When Pt$_{5}$Rh$_{3}$ in I$\bar{4}$m2 is calculated with PET-OMAD-S (machine-learned potential), the lowest zone-center optical phonon frequency (negative if imaginary) is 91.24 cm-1. We ran mBEEF on NiCoV$_{2}$Si$_{2}$ in P$\bar{4}$m2 (remark: doubtful: it includes the strain energy of another functional's geometry) and found that its enthalpy of formation is -0.4 eV/atom. When Pt$_{3}$Ge in I4/mcm (9 GPa) is calculated with LDA (remark: doubtful: the average over energy may be far from the value at the Fermi level itself, and can even change the other way), the density of states within about 0.2 eV of the Fermi energy is 0.248 states/eV per atom. We ran TASK on chalcopyrite ZnSiP$_{2}$ (biaxial ε$_{∥}$ = +1.6%, (001) plane) and found that its conduction-band effective mass is 0.37 m₀. Experimentally, unstrained ZnSiP2 (I-42d) has an electron mass of 0.4 m_e (single crystal). When Ge$_{3}$Sb$_{2}$Se$_{3}$Te$_{3}$ in R3m is calculated with r²SCAN+rVV10, the density of states within about 0.4 eV of the Fermi energy is 0.219 states/eV per atom. When SnSTe in P3m1 is calculated with rVV10, the atomic volume is 28 Å³ per atom. We ran r²SCAN+rVV10 on L12 PbPd$_{3}$ and found that its enthalpy of formation is -0.3 eV/atom. As measured, it has a formation enthalpy of -118.4 kJ/mol (high-temperature direct synthesis calorimetry). When SeO$_{2}$ in Pmc2$_{1}$ (biaxial ε$_{∥}$ = +0.75%, (100) plane) is calculated with MACE-MPA-0+D3(BJ) (machine-learned potential), the energy relative to the unstrained structure is 0.239 meV per atom and the average in-plane stress (tensile positive) is 0.331 GPa. When CuNi$_{2}$Mo in I4/mmm is calculated with MACE-MPA-0 (machine-learned potential), the lowest zone-center optical phonon frequency (negative if imaginary) is 153.3 cm-1. When YF3 in P63/mmc (on the lattice of PuF3) is calculated with PBE0-1/3, the calculated energy gap is 11.1 eV. We ran HSE on CuZnCa$_{2}$Ba$_{2}$ in Amm2 (remark: doubtful: it includes the strain energy of another functional's geometry) and found that its enthalpy of formation is -0.1 eV/atom. When In2TeSe in P-6m2 (P-6m2 order with 0% unlike pairs) is calculated with TM (remark: doubtful: it includes the strain energy of another functional's geometry), the ΔE relative to the P$\bar{6}$m2 ordered structure (33% unlike pairs) is -0.086 meV per atom. When Ti$_{3}$TaSi$_{2}$ in Fmm2 is calculated with GGA-PBEsol (remark: doubtful: the average over energy may be far from the value at the Fermi level itself, and can even change the other way), the density of states within about 0.2 eV of the Fermi energy is 0.530 states/eV per atom. When Ti$_{3}$Si$_{4}$C$_{7}$ in R3m (biaxial ε$_{∥}$ = +1.6%, (0001) plane) is calculated with HSE, the calculated energy gap is 1.6 eV. We ran PBEsol+DMFT on FeRhMnHf in F$\bar{4}$3m and found that its largest long-lived d-shell local moment in the paramagnetic state is 3.575 Bohr magnetons and its largest equal-time local magnetic moment of any d shell is 3.737 Bohr magnetons. We ran r²SCAN on SnHgZr$_{2}$ in P4/mmm and found that its calculated energy gap is 0.0 eV. When Cs2AgBiBr6 in Fm-3m (+3% biaxial strain in the (111) plane) is calculated with GGA-PBEsol, the energy relative to the unstrained structure is 5.793 meV per atom and the average in-plane stress (tensile positive) is 0.883 GPa. When Ga$_{6}$AuCa in P4/mmm (biaxial ε$_{∥}$ = -3%, (001) plane) is calculated with GGA-PBEsol, the atomic volume is 19 Å³ per atom. When Dy$_{2}$O$_{2}$Se in P$\bar{3}$m1 is calculated with HSE, the calculated energy gap is 0.0 eV. When NiZrSi$_{2}$ in Pmn2$_{1}$ is calculated with SCAN (remark: doubtful: it includes the strain energy of another functional's geometry), the enthalpy of formation is -0.6 eV/atom. We ran HSE on Cd$_{2}$GePbP$_{4}$ in I$\bar{4}$ (keeping the Zn$_{2}$GePbP$_{4}$ lattice) and found that its calculated energy gap is 1.4 eV. When Pt$_{5}$PdFe$_{3}$Mn in Pmm2 is calculated with GGA-PBEsol (remark: not the ground state), the magnetic moment is 1.4 μB per atom. When BaInTe2F in P4/mmm is calculated with PET-MAD-S 1.6 (machine-learned potential), the atomic volume is 30 Å³ per atom. When AuLiRb$_{2}$H$_{6}$ in I4/mmm (under uniaxial strain of +0.5% in the [100] direction) is calculated with r²SCAN (remark: doubtful), the directionally averaged hole effective mass (harmonic mean) is 0.881 m₀. We ran r²SCAN on Cu3AgCd2Si2O4Te4 in C2 and found that its enthalpy of formation is -0.8 eV/atom. We ran SevenNet-0+D3(BJ) (machine-learned potential) on SnCdCl$_{6}$ in R$\bar{3}$ and found that its stiffness matrix element C44 is 16.97 GPa, its Hill-averaged Poisson ratio is 0.286, its speed of sound (longitudinal, polycrystalline) is 3.732 km/s, its transverse elastic wave velocity in the polycrystal is 2.042 km/s and its elastic Debye temperature θ$_{D}$ is 232.1 K. We ran GGA-PBEsol on Sc$_{3}$S$_{2}$ in R$\bar{3}$m (biaxial ε$_{∥}$ = -3%, (10$\bar{1}$0) plane) and found that its density of states within about 0.2 eV of the Fermi energy is 0.900 states/eV per atom, its energy relative to the unstrained structure is 18.46 meV per atom and its average in-plane stress (tensile positive) is -5.124 GPa. We ran r²SCAN+rVV10 on Sn$_{5}$Se$_{6}$ in R$\bar{3}$m (biaxial ε$_{∥}$ = +1%, (0001) plane) and found that its calculated energy gap is 0.0 eV. We ran GGA-PBEsol on MoNiO$_{4}$ in Cmcm (moments alternating up-down-up-down) and found that its avg. NN distance r$_{NN}$ is 1.807 Å. When InAgCu$_{7}$ in Imm2 is calculated with r²SCAN, the enthalpy of formation is 0.0 eV/atom. We ran GGA-PBEsol on SrPdGe3 in I4mm and found that its density of states within about 0.2 eV of the Fermi energy is 0.364 states/eV per atom, its modulus of rigidity (Hill average) is 34.00 GPa, its isotropic Young's modulus in the Voigt–Reuss–Hill (VRH) scheme is 89.63 GPa, its stiffness matrix element C11 is 121.2 GPa, its stiffness matrix element C12 is 58.09 GPa and its stiffness matrix element C13 is 63.78 GPa. We ran LDA on ZnCd$_{2}$Mg$_{3}$Se$_{6}$ in P$\bar{4}$m2 and found that its conduction-band effective mass is 0.13 m₀.